Simulation summary

* TaMo [C2/m], (100) surface, 11.9 Å film: HSE06 hybrid DFT theoretical band gap 0.00 eV
* CdSnAt4 [P21/m]: rVV10 theoretical band gap 0.80 eV
* IrRhGe4 [I41/amd], (110) surface, 8.3 Å film: r²SCAN+SOC theoretical band gap 0.00 eV
* zirconium tin selenide (ZrSnSe4) [P21/m, #11], 2D sheet, 1L nanosheet: rVV10 theoretical band gap 0.59 eV
* Nb4VIr5 [P4/mmm]: HSE12 theoretical band gap 0.00 eV
* intermetallic FeNi4Al3 [Cmmm, #65]: HSE06 hybrid DFT (remark: not the ground state) theoretical band gap 0.00 eV
* hafnium molybdenum silicide (HfMoSi) [P-62m, #189], (10-10)-oriented surface, 12.1 Å thick: HSEsol theoretical band gap 0.00 eV
* aluminum silicide (Al12Si) [Im-3, #204], (001)-oriented surface, 7.6 Å thick: HISS theoretical band gap 0.00 eV
* CuC4NH3I [P-1, #2], 2D sheet, 2 layers thick: HSE06+D3 theoretical band gap 1.90 eV [observed: bulk CuC4NH3I (P-1): optical gap 2.28 eV (powder, diffuse reflectance)]
* mercury phosphide (HgP2) [P43212, #96], (001)-oriented surface, 19.6 Å thick: HSE06 hybrid DFT theoretical band gap 1.94 eV
* cadmium zinc oxide (CdZnO2) [Cmc21, #36]: HSE12 theoretical band gap 1.78 eV
* gold indium tin antimonide (AuIn2Sn2Sb) [R-3m, #166], (10-10)-oriented surface, 9.2 Å thick: HSE06 hybrid DFT theoretical band gap 0.00 eV